Rb2Sn2O3 (R-3m) was studied in r2SCAN, where its density equals 4.65 g/cm³ and its cohesive energy equals 3.93 eV/atom.
Within r²SCAN, from the optical spectrum, PdAsS (Pca21) is found to have a plasma energy of the free electrons of 3.40 eV.
Cd1 In1 Na2 Pd4 (P4/mmm) was studied in r2SCAN, where its density equals 8.52 g/cm³, its energy above competing phases equals 52 meV/atom, its cohesive energy equals 3.10 eV/atom and its states at Fermi level equals 0.22 per eV per atom.
Within r2SCAN, Mg4 P1 Sr1 (Cmcm) is found to have a width of the hyperbolic range of photon energy of 0.00 eV, a chroma C* of 1, a lightness L* of 85, a redness a* of 0.00, a yellowness b* of 1 and a least plasma energy over polarisations of 1.74 eV.
Within r2SCAN, Al7 Li1 N10 Si2 (P2₁) is found to have an electron effective mass of 0.36 m_e.
Ag2 Mg1 Ru1 Sc1 (I4mm) was studied in r2SCAN, where its formation energy equals -0.3 eV/atom.
As measured, Ag1 Te1 Tl1 (Pnma) has a volume of 27.44 Å³/atom (diffraction). Ag1 Te1 Tl1 (F-43m) was studied in r2SCAN, where its volume equals 29 Å³/atom.
YRhH4 (Cmcm) was studied in phonons alone in PBEsol, at 300 K, where its mean free path of electrons at 300 K equals 7.6 nm.